Calculated properties

NbNiB (space group Cmcm), (010) surface, no spin by r2SCAN => γ_surf 2.96 J/m²
Hf3Nb2Ge3 (space group P63/mcm) by r2SCAN => E_form -0.73 eV per atom
TaVSi (space group P-62m) by r2SCAN => E_form -0.62 eV per atom
CdSc2S4 (space group Fd-3m) by HSE06 => calculated energy band gap 1.96 eV [lab value: optical gap = 2.3 eV (spinel, optical absorption)]
Na2CdCl4 (space group Pbam) by r2SCAN+rVV10 => cell volume per atom 23.0 A^3/atom
diiron trioxide (space group Cm) by r2SCAN => cell volume per atom 11.0 A^3/atom [lab value: Fe2O3 (R-3c): volume = 10.04 Å³/atom (diffraction)]
Si2N3H3F2 (space group Fdd2) by r2SCAN => cell volume per atom 10.9 A^3/atom
Pd3Mo2Cl12 (space group P2/m) by r2SCAN+U+rVV10 => maximum atomic magnetic moment μ_max 2.07 μB, spontaneous magnetization 0.12 T